DFT results

When a Cd(Ga) center in ordered Ga0.5Al1.5O3 (space group R3) (substitution level 1/4) is calculated with DFT (PBEsol), the calculated max. energy gap near EF is 4.088 eV and the calculated gap between the highest occupied and lowest unoccupied levels is 0.000 eV. As measured, Ga0.5Al1.5O3 (alloy, R-3c) has a band gap of 7.88 eV (film, XPS energy-loss onset).
We ran DFT (PBEsol) on the (100) surface of TaZrCu (space group I4mm) (7.2 Å film) and found that its average nearest-neighbor distance ⟨dNN⟩ is 2.707 Å, its distance between the top and bottom atomic planes of the slab is 5.835 Å and its shortest interatomic distance is 2.618 Å.